According to DFT-PBE, the (111) facet of Co3Fe (Pm-3m, cubic) (6.0 Å thick film) has a near-Fermi-level density of states (DOS, window half-width ≈ 0.2 eV) of 0.915 states/eV per atom, a spin polarization near the Fermi level of -64.83 % and a maximum local spin moment of 2.677 μ_B.
According to DFT-PBEsol, MgHfO3 (C2/m) has an E_form of -3.24 eV atom⁻¹.
At the optB88-vdW level, S3TeVW (Pmn2_1, orthorhombic) (remark: doubtful: it includes the strain energy of another functional's geometry) shows an E_form of -0.78 eV atom⁻¹.
According to DFT-PBE, the (100) facet of CNTi4 (Cmmm, orthorhombic) (10.6 Å thick film) has an average nearest-neighbor distance of 2.075 Å, a z_max − z_min of the slab's atomic positions of 9.595 Å and a shortest interatomic distance of 2.025 Å.
According to DFT-PBE, a Si dopant on an Al site in AlAs3GaIn (P3m1, trigonal) (doped with 11.1% silicon) has a calculated energy of the lowest unoccupied state relative to the highest occupied state of 0.000 eV.
According to hybrid DFT (HSE06), the (11-20) surface of Ga2AlAs2Sb (P3m1) (4.1 Å film) has a calculated Eg of 2.21 eV.
At the DFT-PBE level, LiNaNbO6Ta (R3, rhombohedral) shows a C33 of 206.6 GPa, a C44 of 45.50 GPa, a maximum phonon frequency at Γ (simulation cell) of 887.1 cm⁻¹, a formation energy referenced to the R3 phases of Li2TaNbO6 and Na2TaNbO6 of 16.58 meV per atom, a VRH Poisson's ratio of 0.267 and a speed of sound (longitudinal, polycrystalline) of 5.590 km s⁻¹.
According to DFT-PBE, the (11-20) facet of C2GaTa (R3m, rhombohedral) (8.6 Å thick film) has a γ_surf of 1.92 J/m^2.
According to HSE06@PBE, the (100) facet of CLi (Immm, orthorhombic) (5.4 Å thick film) has an ionization potential of 6.79 eV.
According to hybrid DFT (HSE06), the (11-20) facet of Co2HfSb2Ti (R3m, rhombohedral) (4.2 Å thick film) (remark: doubtful: the step to a band edge, which was taken from another method's bands, may not hold here) has a calculated Eg of 0.77 eV.
At the PBE+D3(BJ) level, the (0001) facet of corundum-type In2O3 (R-3c, rhombohedral) (7.4 Å thick film) shows an electron affinity χ of 4.83 eV. In the lab, In2O3 (Ia-3) shows an electron affinity of 4.5 eV.
At the DFT (LDA) level, As2BeSn (R3m, rhombohedral) shows an average volume per atom of 21.5 Å³/atom.
At the DFT-PBE level, the (100) facet of Rh4Ru3 (C2/m, monoclinic) (8.9 Å thick film) shows a γ_surf of 2.61 J/m^2.
According to DFT-PBE, a Cu dopant on a Mg site in alpha-MgO4S (doped with 25% copper) has a net magnetic moment of the simulation cell (spin only) of 0.999 μ_B and a maximum local spin moment of 0.650 μ_B.
At the DFT-PBE level, CaF2-type NiSi2 shows a cell parameter a of 5.449 Å, a ρ of 4.715 g/cm^3, an average nearest-neighbor distance of 2.360 Å and a mean bond length at the Ni site for 8-fold coordination of 2.360 Å. When it is measured, a = 5.406 Å (cubic Fm-3m, diffraction) and the density is 4.83 g/cm³.
According to DFT-PBEsol, Al4HfN6Zn (Cm, monoclinic) has a bulk modulus K of 184 GPa.